When HfZrSnGeO8 (space group No. 6) (-1.5% uniaxial deformation along [001]) is calculated with GGA-PBEsol, the calculated lowest direct band-gap energy E_dir is 2.084 eV. When Ge2SnTiO6 (space group No. 225) (pressurized to 3 GPa) is calculated with PBEsol+SOC, the volume per atom is 11.9 Å3/atom. We ran rigid-ion Morse (force field) on a two-dimensional structure of NiO (+2% in-plane biaxial strain) and found that its lowest Γ-point phonon frequency excluding acoustic modes (imaginary reported as negative) is 423.7 1/cm. We ran r²SCAN on W4MoCAs4 (space group P3m1) (-2.25% biaxial strain in the (11-20) plane) and found that its DOS near EF (about ±0.2 eV) is 0.355 states/eV per atom, its strain energy per atom is 23.08 meV/atom and its average in-plane stress (tensile positive) is -11.10 GPa. When In7PAs6 (space group No. 146) (ε_biax = -1.5% in the (11-20) plane) is calculated with PET-OMat-S (machine-learned potential), the volume per atom is 28.6 Å3/atom. When CaPrCr2O6 (space group No. 31) is calculated with PBE+U, the unit-cell edge length a is 7.703 angstrom, the cell length b is 5.528 angstrom and the lattice constant c is 5.423 angstrom. We ran GGA-PBEsol on zircon-type ScPO4 (space group I41/amd) (+1.5% uniaxial strain along [110], other dimensions held) and found that its average nearest-neighbor distance is 1.652 angstrom, its shortest center-to-vertex distance in the O coordination polyhedron is 1.548 angstrom and its distance from O to its farthest first-shell neighbor is 1.548 angstrom. We ran GW (G0W0 from PBE) on wurtzite AlP (space group P63mc) (+1% uniaxial strain along [1-100]) and found that its calculated electronic band gap is 2.66 eV. In the lab, unstrained AlP (F-43m) shows a band gap of 2.45 eV (300 K). We ran LDA (VWN) on Pb2SSe (space group No. 166) and found that its calculated lowest direct band-gap energy E_dir is 0.342 eV. Experimentally, PbS0.5Se0.5 (alloy, Fm-3m) has a band gap of 0.33 eV (300 K). When AgTaS3 (space group No. 161) is calculated with GGA-PBEsol, the volume per atom is 19.6 Å3/atom. As measured, AgTaS3 (Cmc21) has a volume of 18.39 Å³/atom (diffraction). We ran GGA-PBE on Y10FeTl3 (space group No. 194) and found that its magnetization M is 0.00 μ_B/atom. When ZnGaAl (space group No. 99) is calculated with PET-MAD-S 1.6 (machine-learned potential) (remark: doubtful: it relaxed to a cell whose proportions differ from the given one's by over 8%), the formation energy per atom is 0.09 eV/atom. When ZrS2 (space group No. 29) is calculated with GGA-PBEsol, the formation energy per atom is -1.55 eV/atom. Experiment gives ZrS2 (P-3m1) a formation enthalpy of -135.3 kcal/mol (298 K). When rutile WO2 (space group P42/mnm) is calculated with HSE03, the calculated electronic band gap is 0.00 eV. We ran GGA-PBEsol on Pt3Ni5Ge3Si5 (space group No. 6) (ε_biax = +0.5% in the (001) plane) and found that its DOS near EF (about ±0.4 eV) is 0.301 states/eV per atom, its strain energy per atom is 0.499 meV/atom and its average in-plane stress (tensile positive) is 1.276 GPa. When AgInBr2 (space group P-3m1) (+4.5% biaxial strain in the (0001) plane) is calculated with MACE-MPA-0 (machine-learned potential), the strain energy per atom is 8.406 meV/atom and the average in-plane stress (tensile positive) is 0.907 GPa.